formula & symmetry & system & observed & method & remark & volume [Å³/atom] \\
\hline
TaVSi$_{2}$ & Pmmm & at 20 GPa & - & PBE & - & 13.1 \\
In2GaAs2Sb & Cm & -0.8% biaxial strain in the (100) plane & - & PBEsol & - & 27.9 \\
HfGeN$_{2}$ & P4/mmm & - & - & PBEsol & - & 11.5 \\
lanthanum aluminium oxide (LaAlO$_{3}$) & P6$_{3}$/mmc & - & LaAlO3 (Pm-3m): volume = 11.08 Å³/atom (diffraction) & MACE-MPA-0 (machine-learned potential) & - & 13.8 \\
Zr$_{3}$SrBa$_{2}$O$_{9}$ & P$\bar{3}$m1 & - & - & rigid-ion Morse (force field) & - & 14.6 \\
Mn$_{2}$CaSb$_{2}$ & P$\bar{3}$m1 & - & - & PBEsol & - & 24.0 \\
tritin tetranitride (Sn$_{3}$N$_{4}$) & P31c & - & - & r²SCAN & - & 16.9 \\
Sn$_{2}$Cu$_{3}$Au$_{3}$ & Amm2 & -3% uniaxial strain along [010] & - & r²SCAN & - & 16.9 \\
ScGaAlN3 & I4mm & -1.5% uniaxial strain along [110] & - & PBE & - & 10.0 \\
WTaO$_{4}$ & Cmmm & - & - & PBE & - & 11.6 \\
AlInN2 & P3m1 & - & - & RPBE & - & 13.5 \\
In$_{6}$As$_{5}$Sb & P3m1 & - & - & PBEsol & - & 29.3 \\
alpha-Ta2C & P-3m1 & -2% biaxial strain in the (0001) plane & unstrained Ta2C (P-3m1): volume = 13.77 Å³/atom (293 K, diffraction) & SevenNet-0 (machine-learned potential) & - & 13.8 \\
InBSb2 & P3m1 & - & - & PBEsol & - & 25.0 \\
MnV & P-6m2 & - & MnV (Pm-3m): volume = 12.19 Å³/atom (diffraction) & MACE-MPA-0 (machine-learned potential) & doubtful: it relaxed to a cell whose proportions differ from the given one's by over 8% & 12.0 \\
ordered W$_{0.75}$Mo$_{0.25}$S$_{3}$ & P4 & - & - & PET-MAD-S 1.6 (machine-learned potential) & doubtful: it relaxed to a cell whose proportions differ from the given one's by over 8% & 22.6 \\